DFT results

Ag5PS4Cl2 (space group Amm2, orthorhombic), +1.6% biaxial strain in the (010) plane, other dimensions held by DFT-PBE (remark: without LO-TO splitting) → highest Γ-point phonon frequency 474 1/cm
MgNbC2 (space group P4/mmm, tetragonal) by DFT-PBEsol (remark: without LO-TO splitting) → highest Γ-point phonon frequency 594 1/cm
BN (space group Fmm2, orthorhombic), -2.4% biaxial strain in the (010) plane by GFN1-xTB (tight binding) (remark: without LO-TO splitting) → highest Γ-point phonon frequency 1406 1/cm [lab value: unstrained BN (hexagonal, AA' stacking, P63/mmc): highest zone-centre phonon = 1367 cm⁻¹ (infrared spectroscopy)]
Ga2PAs (space group R3m, rhombohedral), on the lattice of In2PAs by DFT-PBEsol (remark: without LO-TO splitting) → highest Γ-point phonon frequency 267 1/cm
BaCaYTaO6 (space group F-43m, cubic) by MACE-MPA-0 (machine-learned potential) (remark: without LO-TO splitting) → highest Γ-point phonon frequency 824 1/cm
Al4As3Sb (space group Pmm2, orthorhombic), -0.8% biaxial strain in the (100) plane by DFT-PBE (remark: without LO-TO splitting) → highest Γ-point phonon frequency 366 1/cm
Ti2ReRu (space group Fm-3m, cubic) by DFT-PBE (remark: without LO-TO splitting) → highest Γ-point phonon frequency 284 1/cm
L21 Ni2MnIn by DFT-PBEsol (remark: without LO-TO splitting) → highest Γ-point phonon frequency 230 1/cm